{"formula": "CsKI₂O₆", "sg": "No. 6", "xc": "r²SCAN", "E_onset (α = 10 μm⁻¹) [eV]": 3.895, "spectral reflectance at 589 nm [%]": 11.07, "RI at 589 nm": 1.998, "optical constant k at λ = 589 nm": 0.000, "RI at 193 nm": 1.837, "optical constant k at λ = 193 nm": 0.720}
{"formula": "CoIn₂TiO₆ (cobalt indium titanium oxide)", "sg": "No. 146", "xc": "r²SCAN", "D_calc [g cm⁻³]": 6.258, "mean nearest-neighbor separation [Å]": 1.993, "lattice constant a [Å]": 5.308, "unit-cell parameter c [Å]": 14.11, "average Ti-site bond length (6 nearest neighbors) [Å]": 1.996}
{"formula": "Hg₅ZnSTe₅", "sg": "No. 156", "xc": "PET-OMat-S+D3(BJ) (machine-learned potential)", "elastic tensor component C44 [GPa]": 10.78, "νH": 0.361, "longitudinal wave velocity of the polycrystalline aggregate [km s⁻¹]": 2.818, "transverse elastic wave velocity in the polycrystal [km s⁻¹]": 1.314, "θD from the mean sound velocity [K]": 138.1}
{"formula": "cubic double perovskite BYNO", "case": "+0.5% [111] uniaxial strain", "xc": "LDA", "remark": "doubtful", "electron effective mass m* [m₀]": 0.64}
{"formula": "intermetallic Cr₂Co₈In₅Ga", "sg": "No. 139", "xc": "r²SCAN", "D_calc [g cm⁻³]": 9.243, "mean nearest-neighbor separation [Å]": 2.570, "lattice constant a [Å]": 4.231, "unit-cell parameter c [Å]": 24.48, "average Cr-site bond length (8 nearest neighbors) [Å]": 2.485}
{"formula": "intermetallic Pt₃Ni", "sg": "No. 123", "xc": "MS-B86bl", "V/N [A^3/atom]": 13.9}
{"formula": "PuPt2", "sg": "Fd-3m", "xc": "HSE12", "V/N [A^3/atom]": 18.8, "expt.": "volume 18.53 Å³/atom (diffraction)"}
{"formula": "LiAl2", "sg": "Fm-3m", "xc": "HSEsol", "V/N [A^3/atom]": 17.2}